Computed values

crystal & symmetry & system & method & mean atomic volume [Å³/atom] & expt. \\
\hline
SnPtNb6 & Pm-3 & - & r2SCAN+SOC & 18 & - \\
K2Na2TiTe4 & C222 & +1% biaxial strain in the (100) plane & r²SCAN & 41 & - \\
ZnCo4Sc & F-43m & +1.5% strain applied along the [111] axis & PET-OMat-S (machine-learned potential) & 13 & - \\
Cu4TiAgPt4 & Pmmm & -3% (100) biaxial strain & CHGNet 0.3.0 (machine-learned potential) & 14 & - \\
Au2SiBi2 & P2_1/m & - & HSE06 & 25 & - \\
BiScLuTe & P1 & - & GGA-PBEsol & 27 & - \\
MoZr2B6 & P6/mmm & - & MS1 & 10 & - \\
Zn2GeO4 & Cmmm & - & r²SCAN & 10 & Zn2GeO4 (R-3): volume 13.41 Å³/atom (diffraction) \\
AlGa4P3Sb2 & R3m & - & MS1 & 24 & - \\
Al2Co3Fe & P4/mmm & - & HSEsol & 11 & - \\
K3Cu3P2 & R-3m & at 2 GPa & GGA-PBEsol & 21 & K3Cu3P2 (R-3m) at ambient pressure: volume 23.53 Å³/atom (diffraction) \\
BiAuCa2 & Fm-3m & -2.25% (001) biaxial strain & revTPSS & 26 & - \\
full-Heusler BiAuSr2 & - & - & GGA-PBEsol & 30 & - \\
Ta3TiC2 & P-3m1 & - & MACE-MPA-0 (machine-learned potential) & 14 & - \\
Zr2TaTe6 & P-3m1 & - & r2SCAN+D3(BJ) & 29 & - \\
GeSn2 & P3m1 & +1.5% strain applied along the [0001] axis & r²SCAN & 31 & - \\
SnRh & P6_3/mmc & - & GGA-PBEsol & 19 & SnRh (P213): volume 16.90 Å³/atom (diffraction) \\
Zn3Hg2S4Se & I-4m2 & - & GGA-PBEsol & 22 & - \\
Al3AsSb2 & P3m1 & at 2 GPa & GGA-PBEsol & 26 & - \\
Cu2BaSe2 & I4_1/amd & - & LDA & 26 & Cu2BaSe2 (Pnma): volume 21.78 Å³/atom (diffraction) \\
NbTe & P-6m2 & - & HSE06 & 21 & - \\
AgMoFr2I6 & Fm-3m & - & r²SCAN & 41 & - \\
HgPb2CdSTe3 & Pm & - & LDA & 34 & - \\
NiCoHfSi2 & I-4m2 & - & r2SCAN+rVV10 & 13 & - \\